1. BaTm2CuO5 [Pnma]: HSEsol volume per atom 12.8 Å3/atom; vs experimental value: volume = 13.28 Å³/atom (diffraction)
2. Li2WO3(TeO3) [P21/c]: LAK E_f -2.08 eV/atom
3. monoclinic calcium dialuminate [C2/c]: r²SCAN+D4 volume per atom 12.3 Å3/atom; vs experimental value: volume = 12.40 Å³/atom (diffraction)
4. hexagonal graphite (carbon): r²SCAN+rVV10 volume per atom 8.7 Å3/atom; vs experimental value: volume = 8.82 Å³/atom (diffraction)
5. tetragonal RbSn2Br5 [I4/mcm], structure from r2SCAN with the rVV10 vdW correction: PBE0 calculated smallest valence-to-conduction band separation at the same k-point 3.93 eV; vs experimental value: optical gap = 3.2 eV (powder, optical spectroscopy)
6. tetragonal potassium azide: DFT-r2SCAN a 6.101 Å, unit cell dimension c 7.015 Å; vs experimental value: a = 6.09, c = 7.06 Å (tetragonal, F5_2)
7. monoclinic KClO3 [P21/m]: DFT-HSE06 calculated E_gap 7.40 eV; vs experimental value: band gap = 8.0 eV (reflection and photoemission yield spectra)
8. scheelite-type zirconium germanate: RPBE shear modulus (isotropic average) 75.5 GPa, polycrystalline elastic modulus E 199 GPa, polycrystalline Poisson's ratio ν 0.319, C11 360 GPa, C12 151 GPa, C13 111 GPa